## tantala (110) surface (Cmmm), 3.7 Å film
GGA-PBE results
electron affinity (EA): 3.96 eV
measured: Ta2O5 (phase not stated): electron affinity 3.3 eV

## Zr3Hf2S10 (C2/m), atomically thin sheet, 1 layer
r²SCAN+D3(BJ) results
electron affinity (EA): 5.22 eV

## brookite TiO2 (Pbca), (010) surface, 4.6 Å film
GGA-PBEsol results
electron affinity (EA): 4.83 eV
measured: TiO2 (rutile, P42/mnm): electron affinity 4 eV (single crystal, vacuum-reduced n-type, derived using Au work function 4.9 eV, Au Schottky barrier height)

## Janus SnSSe, atomically thin sheet, 2 layers
RPBE+D3 results
remark: doubtful
electron affinity (EA): 4.89 eV

## Nb2SeS3Br4 (Cm), atomically thin sheet, 1 layer
optB88-vdW results
electron affinity (EA): 4.31 eV

## BiSbTe3 (R3m), atomically thin sheet, 1 layer
PBE+D3(BJ) results
electron affinity (EA): 4.27 eV

## yttria (0001) surface (R-3c), 10.1 Å film
PW91 results
electron affinity (EA): 1.38 eV
measured: Y2O3 (Ia-3): electron affinity 1.84 eV

## BiCuOTe (100) surface (P4/nmm), 4.0 Å film
r²SCAN results
electron affinity (EA): 3.66 eV

## zinc-blende gallium phosphide (110) surface, 5.8 Å film
GGA-PBEsol results
electron affinity (EA): 5.10 eV
measured: electron affinity 3.74 eV ((110) face, photoemission ionisation energy less the band gap)

## Ge2N2O (110) surface (Cmc21), 19.7 Å film
DFT-LDA results
electron affinity (EA): 4.59 eV

## GaBNP (11-20) surface (R3m), 9.6 Å film
HSE06@PBE results
electron affinity (EA): 3.82 eV

## In3PAs2 (110) surface (C2221), 5.7 Å film
TPSS results
electron affinity (EA): 3.42 eV

## SnGeS2 (010) surface (Cm), 4.0 Å film
GGA-PBE results
electron affinity (EA): 3.64 eV

## Ge4Si3C (11-20) surface (P3m1), 3.7 Å film
GGA-PBEsol results
electron affinity (EA): 4.20 eV

## BiAlO3 (11-20) surface (R-3), 5.0 Å film
r²SCAN results
electron affinity (EA): 2.83 eV

## GaAl2As2P (P3m1), (11-20) surface, 7.9 Å film
HSE06@PBE results
electron affinity (EA): 3.88 eV

## InSc4N5 (001) surface (I4/m), 4.5 Å film
rev-vdW-DF2 results
electron affinity (EA): 2.62 eV

## aluminum phosphide, slab model of the (110) surface, about 8 Å thick
GGA-PBE results
electron affinity (EA): 4.32 eV

## zinc-blende InP (F-43m), (110) surface, 12.5 Å film
GGA-PBE results
electron affinity (EA): 3.78 eV
measured: electron affinity 4.38 eV (single crystal, (110) face, photoelectric threshold minus gap)

## cubic scandium nitride (001) surface, 6.8 Å film
HSE results
electron affinity (EA): 2.89 eV

## BiSbSeTe2 (P21/m), sheet, 3 layers
GGA-PBE results
electron affinity (EA): 4.52 eV

## PbSiO4 (100) surface (Pmn21), 6.0 Å film
GGA-PBE results
electron affinity (EA): 7.02 eV

## MgHgS2 (R3m), (11-20) surface, 6.1 Å film
HSE06@PBE results
electron affinity (EA): 3.66 eV

## Ge3SSeTe (Cm), (010) surface, 10.0 Å film
HSE06@PBE results
electron affinity (EA): 4.11 eV